Crystal	Symmetry	observed	Functional	Remark	K_0 [GPa]
calcite-type manganese(II) carbonate	-	bulk modulus 107 GPa	r2SCAN+D3, Reuss's bound, as under hydrostatic pressure	D3 may have made this false	109
orthorhombic perovskite scandium aluminate	-	bulk modulus 218 GPa (GdFeO3-type perovskite, isothermal, from high-pressure compression)	r2SCAN+D3	-	234
sodalite-type WAl6Ca4O16	No. 217	WAl6Ca4O16 (sodalite type): bulk modulus 59 GPa	DFT (r2SCAN)	-	89
BaB6	Pm-3m	-	rVV10	-	146
SmScO3 (samarium scandate)	No. 62	-	DFT (PBEsol)	-	176
yttrium gallium garnet (Y3Ga5O12)	-	bulk modulus 175 GPa (garnet, single crystal, from measured elastic constants, Brillouin scattering)	r2SCAN0	-	188
NaCl-type terbium mononitride	-	bulk modulus 176 GPa (high-pressure X-ray powder diffraction to 43 GPa)	PBE+D3	-	167
Ti-Fe compound TiFe	No. 221	-	vdW-DF3-opt2	-	205
CoF2 (cobalt fluoride)	No. 136	bulk modulus 102 GPa	PBE+U	-	98
LiN3 (lithium azide)	No. 12	bulk modulus 19.1 GPa (equation of state)	vdW-DF3-opt2	-	40
wurtzite aluminum nitride	-	bulk modulus 200 GPa	revPBE+D3	-	203
Mg2Pb (magnesium plumbide)	No. 225	bulk modulus 38.6 GPa (Voigt average from measured stiffnesses)	r2SCAN+D3	-	44